Simulation summary

rhombohedral ScMoO₃ [R3̄] / r2SCAN+U / site magnetic moment (max.) 1.73 μ_B / saturation magnetisation μ_0M_s 0.00 T / FM stabilisation energy against the most favourable competing order -169 meV per magnetic atom
orthorhombic UMoO₅ [Pcca] / r2SCAN+U / site magnetic moment (max.) 0.90 μ_B / saturation magnetisation μ_0M_s 0.00 T / FM stabilisation energy against the most favourable competing order -6 meV per magnetic atom
hexagonal UIrAl [P6̄2m] / r2SCAN+rVV10 / site magnetic moment (max.) 1.94 μ_B / saturation magnetisation μ_0M_s 0.00 T / Fermi-level spin polarization magnitude 0.00 % / FM stabilisation energy against the most favourable competing order -5 meV per magnetic atom; vs measured: ordered moment 0.93 μB (for U, give or take 0.1, at a low temperature, by neutron diffraction, on a single crystal), net moment 0.32 μB/atom (at a low temperature, by magnetisation measurements, on a single crystal)
tetragonal CoGa₂S₄ [I4̄] / r2SCAN+rVV10 / site magnetic moment (max.) 2.33 μ_B / saturation magnetisation μ_0M_s 0.00 T / FM stabilisation energy against the most favourable competing order -10 meV per magnetic atom
rhombohedral BeNi₇Sn₈(BO₃)₁₆ [R3̄] / r2SCAN+U (remark: the magnetic order is undecided) / site magnetic moment (max.) 1.74 μ_B / saturation magnetisation μ_0M_s 0.03 T / FM stabilisation energy against the most favourable competing order 0.0 meV per magnetic atom
rhombohedral Ni₂GaSbO₆ [R3] / r2SCAN / site magnetic moment (max.) 1.62 μ_B / saturation magnetisation μ_0M_s 0.00 T / FM stabilisation energy against the most favourable competing order -17 meV per magnetic atom
LiBa4CaSi8B4O28 [Cm] / PBE0 (remark: the magnetic order is undecided) / site magnetic moment (max.) 0.52 μ_B / saturation magnetisation μ_0M_s 0.02 T
monoclinic Sr₈VMn₁₅Sb₁₆ [Cm] / r2SCAN+rVV10 / site magnetic moment (max.) 4.24 μ_B / saturation magnetisation μ_0M_s 0.02 T / FM stabilisation energy against the most favourable competing order -222 meV per magnetic atom
triclinic BaSrGdBiO₆ [P1̄] / r2SCAN (remark: the magnetic order is undecided) / site magnetic moment (max.) 6.83 μ_B / saturation magnetisation μ_0M_s 0.00 T / FM stabilisation energy against the most favourable competing order 0.0 meV per magnetic atom
triclinic Lu₂₄Cu₇FeO₄₈ [P1̄] / r2SCAN (remark: the magnetic order is undecided) / site magnetic moment (max.) 2.48 μ_B / saturation magnetisation μ_0M_s 0.04 T / FM stabilisation energy against the most favourable competing order 0.0 meV per magnetic atom
monoclinic In₂₄MoAs₇Te₂₄ [Cm] / r2SCAN+rVV10 (remark: the magnetic order is undecided) / site magnetic moment (max.) 0.83 μ_B / saturation magnetisation μ_0M_s 0.01 T / FM stabilisation energy against the most favourable competing order 0.0 meV per magnetic atom
MgFe2O4 [Fd-3m] / r2SCAN+U / site magnetic moment (max.) 4.03 μ_B / saturation magnetisation μ_0M_s 0.00 T / FM stabilisation energy against the most favourable competing order -2 meV per magnetic atom; vs measured: ordered moment 2.48 μB (spinel, for Fe, Fe3+ on octahedral B site, 14 mol% Mg on A sites, neutron diffraction), saturation magnetisation 0.138 T (spinel, 298 K)
YCo2GeC [Cmcm] / r2SCAN / site magnetic moment (max.) 0.50 μ_B / saturation magnetisation μ_0M_s 0.00 T / Fermi-level spin polarization magnitude 0.00 % / FM stabilisation energy against the most favourable competing order -4 meV per magnetic atom
schafarzikite-type NiSb₂O₄ / r2SCAN+U / site magnetic moment (max.) 1.70 μ_B / saturation magnetisation μ_0M_s 0.00 T / FM stabilisation energy against the most favourable competing order -6.2 meV per magnetic atom
tetragonal RhPt₄ [I4/m] / r2SCAN / site magnetic moment (max.) 1.01 μ_B / saturation magnetisation μ_0M_s 0.37 T / Fermi-level spin polarization magnitude 6 % / FM stabilisation energy against the most favourable competing order 46 meV per magnetic atom
hexagonal Ti₃V₂Ge₃ [P6₃/mcm] / r2SCAN / site magnetic moment (max.) 1.10 μ_B / saturation magnetisation μ_0M_s 0.00 T / Fermi-level spin polarization magnitude 0.00 % / FM stabilisation energy against the most favourable competing order -51 meV per magnetic atom